Calculated properties

According to DFT (r2SCAN), the (001) surface of HfVO4 [P21/c] (5.1 Å film) has an E_vac − E_VBM of 5.0 eV. At the PBE+D3(BJ) level, demicheleite-(Cl) (bismuth thiochloride) shows a computed largest energy gap near the Fermi level of 1.771 eV and a computed E_LUMO − E_HOMO of 1.771 eV. Experimentally, BiSCl (Pnma) has a band gap of 1.89 eV (experimental value quoted from Springer Materials). According to HSE06@PBE, the (100) face of Cd2ZnS2Se [Imm2, No. 44] (4.1 Å thick layer) has a computed bandgap of 3.2 eV. At the hybrid DFT (HSE06) level, the (100) face of Pb2SnSe3 [Immm, No. 71] (4.3 Å thick layer) shows an electron affinity χ of 3.1 eV. At the DFT (PBEsol) level, a neutral gallium vacancy in GaAs (gallium monoarsenide) [R-3m, No. 166] (periodic cell with 28 atoms) shows a computed E_LUMO − E_HOMO of 0.000 eV. At the r2SCAN+rVV10 level, the (100) face of Pb2Si3C5 [C2, No. 5] (15.0 Å thick layer) shows an electron affinity χ of 3.1 eV. At the HSE06@PBE level, the (11-20) face of CuPt-type In0.5Ga0.5P (4.0 Å thick layer) shows an E_vac − E_VBM of 5.9 eV. According to DFT (PBE), the (11-20) face of SrMg2N2 [P-3m1, No. 164] (5.5 Å thick layer) (remark: doubtful: the gap is so narrow that the bands may be crossed or inverted) has a computed lowest direct band-gap energy E_dir of 0.138 eV.